First-principles data

Tl₂ZrS₃ [P2₁/m, no. 11], antimony-on-zirconium substitution, substitution level 1/4
functional: rVV10
ΔE_sub: 4.56 eV

c-Zr₃N₄ [I4̄3d, no. 220], manganese-on-zirconium substitution, substitution level 1/12
functional: WC
remark: doubtful: it includes the strain energy of another functional's geometry
ΔE_sub: 5.08 eV

Cd3Se2S [F222]
functional: Stillinger-Weber (force field)
cell volume per atom: 26.7 Å³ per atom

Ta₂Nb [P3̄m1, no. 164], (101̄0) facet, 16.1 Å thick film
functional: v2-sregTM
electron work function: 3.97 eV

CrCoPt₂ [P4/mmm, no. 123], iridium-on-cobalt substitution, substitution level 1/8
functional: SevenNet-l3i5 (machine-learned potential)
ΔE_sub: -0.18 eV

Au₂Ag₆Sb [Immm, no. 71], (010) facet, 8.7 Å thick film
functional: WC
electron work function: 4.07 eV

AlB2-type MgB₂ [P6/mmm, no. 191], sodium-on-magnesium substitution, substitution level 1/8
functional: N12
ΔE_sub: 2.14 eV

Sn₅Ge₅Si₂ [Pm, no. 6], indium-on-germanium substitution (next to 1 Ge and 3 Sn), substitution level 1/10
functional: r2SCAN meta-GGA
a-axis lattice constant: 7.435 Å
b: 4.251 Å
unit-cell edge length c: 10.51 Å
average distance from the dopant site to its 4 nearest neighbors: 2.712 Å
relative variation of the volume per atom: 1.704 %

Ca₃InN₃ [P6₃/m, no. 176], neutral interstitial hydrogen, cell size N_atoms = 28
functional: PBEsol+D3(BJ)
calculated largest gap near E_F: 0.249 eV
calculated ε(lowest unoccupied) − ε(highest occupied): 0.000 eV

ScTiSnN [P3̄m1, no. 164], neutral tin on the titanium site, 32-atom host supercell, chemical potentials taken from the elemental phases
functional: r2SCAN meta-GGA
formation enthalpy: 4.99 eV

In2GaAs2Sb [Pm]
functional: WC
remark: doubtful: it includes the strain energy of another functional's geometry
formation energy per atom: -0.17 eV atom⁻¹

Mg₄Ag₃In [P4/mmm, no. 123], thallium-on-indium substitution, substitution level 1/4
functional: GGA-PBEsol
electronic density of states near the Fermi level (within about 0.4 eV): 0.273 states/eV per atom

Sc2InSe [P63/mmc], (11-20) surface, 7.3 Å film
functional: r2SCAN meta-GGA
E_surf: 0.98 J/m²

Y5Ir4Ni [P4/mmm], (110) surface, 4.7 Å film
functional: r2SCAN meta-GGA
electron work function: 3.18 eV

YMoN₃ [P2₁/m, no. 11], (110) facet, 11.9 Å thick film
functional: r2SCAN meta-GGA
ionization potential: 5.62 eV

TaNbO₅ [C2, no. 5], nitrogen-on-oxygen substitution (site 2 of 6), N doping level: 10%
functional: GGA-PBEsol
total spin magnetic moment of the cell: 1 μ_B
max. atomic spin moment m_s: 0.444 μ_B

VInF3 [Pm-3m], Mo substituting for V, 1 in 6
functional: SOGGA
remark: doubtful
total spin magnetic moment of the cell: 0.292 μ_B
max. atomic spin moment m_s: 2.599 μ_B

Rh₅NiAl₄ [P4/mmm, no. 123]
functional: MACE-MPA-0 (machine-learned potential)
remark: without LO-TO splitting
highest phonon wavenumber at q = 0 (without LO–TO splitting): 358 cm-1

T′-phase La₂CuO₄, phosphorus-on-copper substitution, substitution level 1/5
functional: r2SCAN meta-GGA
a-axis lattice constant: 4.063 Å
unit-cell edge length c: 12.88 Å
average distance from the dopant site to its 4 nearest neighbors: 1.534 Å
relative variation of the volume per atom: 5.747 %

ilmenite-type ZnGeO₃, tungsten-on-zinc substitution, substitution level 1/8
functional: r2SCAN meta-GGA
remark: doubtful: the moment doesn't fit the electron count, so bands are partly filled on this k-mesh
total spin magnetic moment of the cell: 2.963 μ_B
max. atomic spin moment m_s: 1.688 μ_B

Mn₄Fe₄PdPtNi₂ [Cm, no. 8]
functional: GGA-PBEsol
remark: doubtful
electronic density of states near the Fermi level (within about 0.4 eV): 1.163 states/eV per atom
spin polarisation near the Fermi level: -8.63 %
max. atomic spin moment m_s: 2.339 μ_B
excess enthalpy over a mechanical mixture of Amm2 Mn₂Fe₂PtNi and Amm2 Mn₂Fe₂PdNi: -1.980 meV/atom

Mn7InN2 [P4/mmm]
functional: PBEsol+DMFT
largest long-lived d-shell local moment in the paramagnetic state: 3.892 μ_B
maximum instantaneous local moment of a d shell: 3.986 μ_B

hcp Ni [P63/mmc]
functional: r2SCAN+rVV10
electronic density of states near the Fermi level (within about 0.4 eV): 1.405 states/eV per atom
spin polarisation near the Fermi level: -78.20 %
max. atomic spin moment m_s: 0.720 μ_B
measured: Ni (Fm-3m): ordered moment 0.62 μB (for Ni, neutron scattering)

PdSn5 [Fmmm], Zn substituting for Pd, 1 in 4
functional: DFT-LDA
remark: doubtful: it includes the strain energy of another functional's geometry
ΔE_sub: 1.35 eV

Co₂Hf₃Ge₄ [C2/m, no. 12], (010) facet, 7.9 Å thick film
functional: DFT-LDA
electronic density of states near the Fermi level (within about 0.2 eV): 0.807 states/eV per atom
spin polarisation near the Fermi level: -8.21 %
max. atomic spin moment m_s: 0.491 μ_B

La2RhSi3 [P6/mmm]
functional: HSE06 hybrid DFT
electronic density of states near the Fermi level (within about 0.4 eV): 0.351 states/eV per atom

TiRu₂NiAl₂ [P4mm, no. 99], hafnium-on-titanium substitution, substitution level 1/4
functional: r2SCAN+SOC
electronic density of states near the Fermi level (within about 0.4 eV): 0.379 states/eV per atom

BeCN₂ [I4̄2d, no. 122], boron-on-beryllium substitution, substitution level 1/12
functional: HSE06 hybrid DFT
remark: doubtful: it includes the strain energy of another functional's geometry
ΔE_sub: 4.12 eV

ordered BaMgAuSi₁.₅Ge₀.₅ [C2, no. 5]
functional: GGA-PBEsol
remark: doubtful: it relaxed to a cell whose proportions differ from the given one's by over 8%
electronic density of states near the Fermi level (within about 0.4 eV): 0.285 states/eV per atom
excess enthalpy over a mechanical mixture of I4̄m2 BaMgAuSi₂ and I4̄m2 BaMgAuGe₂: -0.825 meV/atom

Ba₂SnTe₃ [C2/c, no. 15], (001) facet, 4.5 Å thick film
functional: r2SCAN meta-GGA
E_surf: 0.40 J/m²

La₂ZnPtO₆ [R3̄, no. 148]
functional: GGA-PBEsol
remark: without LO-TO splitting
highest phonon wavenumber at q = 0 (without LO–TO splitting): 650 cm-1

Fe4MnSi7 [C2/m], far pair
functional: GGA-PBEsol
electronic density of states near the Fermi level (within about 0.4 eV): 0.470 states/eV per atom
spin polarisation near the Fermi level: 1.76 %
total spin magnetic moment of the cell: 6.722 μ_B
max. atomic spin moment m_s: 2.756 μ_B
pair interaction energy E_int (negative values indicate attraction): -0.275 eV